Within MACE-MPA-0 (machine-learned potential), the (010) surface of MoMn (space group Cmmm) (10.6 Å film) is found to have a specific surface energy of 2.58 J/m^2.
Within SCAN, Pb substituting for Al in α-CaAlF5 (space group C2/c) (1 in 4) is found to have a total spin magnetic moment of the cell of 1 Bohr magnetons and a largest atomic spin magnetic moment of 0.322 Bohr magnetons.
D022-TiGa₃ (space group I4/mmm, #139) was studied in LDA (remark: doubtful: it includes the strain energy of another functional's geometry), where its heat of formation equals -0.43 eV per atom.
Within LDA, a P substitutional on Te (site 2 of 4) in NbWTe₄ (space group Cm, #8) (substituted fraction x = 1/24) (remark: doubtful: it includes the strain energy of another functional's geometry) is found to have a substitution energy E_sub of 0.41 eV.
A neutral missing O atom (site 2 of 4) in ZrSiO₄ (space group Imm2, #44) (pure-element reservoirs, 36-atom supercell) was studied in SevenNet-l3i5+D3(BJ) (machine-learned potential), where its energy of formation equals 5.34 eV.
GeSb₂SeTe₃ (space group R3m, #160) was studied in LDA, where its heat of formation equals -0.14 eV per atom.
Within PBEsol, Nb2OC (space group Imm2) is found to have an a of 2.923 Å, a cell length b of 2.936 Å, a cell length c of 10.30 Å, a crystal density of 8.034 g/cc, a ⟨d_NN⟩ of 2.229 Å and an average bond length from C to its 6 closest atoms of 2.231 Å.
In6AlGaN8 (space group Cm) was studied in PBE, where its formation energy referenced to the Pm phases of In₃GaN₄ and In₃AlN₄ equals 0.322 meV atom⁻¹.
a pyrite-type PtSb₂(111) slab (space group Pa3̄, #205) (11.2 Å thick layer) was studied in PET-OMat-S (machine-learned potential) (remark: doubtful: the cells may differ in a second way, such as a distortion that only some of them made, so their differences needn't come from the stated change), where its specific surface energy equals 0.85 J/m^2.
Within PBE, LaYTa₂O₈ (space group P2, #3) is found to have a heat of formation of -3.26 eV per atom.
The neutral vacancy (14-fold site) in omega-Zr (space group P6/mmm, #191) (pure-element reservoirs, 36-atom supercell) was studied in rev-vdW-DF2 (remark: doubtful: it includes the strain energy of another functional's geometry), where its energy of formation equals 3.16 eV.
Within PBEsol, a Cl substitutional on O (next to 3 Al and 1 Ga) in monoclinic GaAlO₃ (space group C2/m, #12) (with 5.56% chlorine) is found to have a calculated largest gap near E_F of 2.709 eV and a calculated HOMO-LUMO energy gap ΔE_HL of 0.000 eV. In experiments on GaAlO3 (alloy, R-3c), the band gap is 6.45 eV (film, XPS energy-loss onset).